We ran DFT (PBEsol) on ZnBeSeTe in R3m, rhombohedral ((0001)-plane biaxial strain: -1%) and found that its V/N is 21.8 Å³/atom. When IrS2 in P4_2/mnm, tetragonal is calculated with DFT (LDA), the V/N is 17.1 Å³/atom. In experiments on IrS2 (Pnma), the volume is 16.54 Å³/atom (diffraction).